Computed values

We ran PET-OMat-S (machine-learned potential) on V<sub>4</sub>CrCo<sub>3</sub> [P4/mmm] and found that its shear modulus (Hill average) is 70.24 GPa, its Young's modulus (Hill average) is 188.4 GPa, its elastic constant C11 is 275.2 GPa, its elastic constant C12 is 150.8 GPa, its elastic constant C13 is 164.5 GPa and its elastic constant C33 is 268.4 GPa.

We ran PBEsol on body-centered cubic Ag<sub>3</sub>PO<sub>4</sub> (+1.6% [001] uniaxial strain) and found that its volume is 13.4 Å³/atom. Experiment gives unstrained Ag3PO4 (P-43n) a volume of 13.68 Å³/atom (diffraction).

We ran PET-MAD-S 1.6 (machine-learned potential) on Ga2Al2As3Sb [R3m] and found that its lowest optical phonon at the zone centre (negative if imaginary) is 47.06 cm⁻¹.

When FePdS<sub>2</sub> [P-6m2] is calculated with PBEsol+DMFT, the largest lasting moment of a d shell in the paramagnet is 1.125 μB, the largest instantaneous moment of a d shell is 2.034 μB and the mass enhancement of the quasiparticles is 2.084.

When SrMoF<sub>6</sub> [R-3m] is calculated with SevenNet-0 (machine-learned potential), the elastic constant C11 is -526.1 GPa, the elastic constant C12 is 670.2 GPa, the elastic constant C13 is 39.00 GPa, the elastic constant C33 is 101.8 GPa and the elastic constant C44 is -96.27 GPa.

We ran r²SCAN on HfV<sub>2</sub>SSe<sub>5</sub> [P3m1] (remark: doubtful: it includes the strain energy of another functional's geometry) and found that its formation energy is -1.06 eV/atom.

We ran evGW0@r2SCAN on KInI3 [R3] and found that its computed band gap is 2.26 eV.

When Hf<sub>9</sub>Ni<sub>11</sub> [I4/m] (P = 4 GPa) is calculated with PBEsol, the volume is 14.8 Å³/atom.

When ZrInAl2 [P4/mmm] is calculated with HSEsol+SOC, the computed band gap is 0.00 eV.

When VNbO<sub>4</sub> [Cmm2] (ferromagnetic alignment) is calculated with r²SCAN (remark: doubtful: the cell isn't fully relaxed), the density of states within about 0.4 eV of the Fermi level is 0.384 states/eV per atom, the spin polarisation near the Fermi level is 94.71 % and the largest spin moment on one atom is 1.775 μB.

When CrCo3 [Pmmm] is calculated with MACE-MPA-0 (machine-learned potential), the shear modulus (Hill average) is 114.6 GPa, the Young's modulus (Hill average) is 292.3 GPa, the Poisson's ratio (Hill average) is 0.276, the longitudinal speed of sound in a polycrystal is 6.482 km/s, the transverse speed of sound in a polycrystal is 3.608 km/s and the elastic Debye temperature is 541.3 K.

We ran mTASK on Li5HCl4 [I4/mmm] and found that its computed smallest direct gap is 8.823 eV.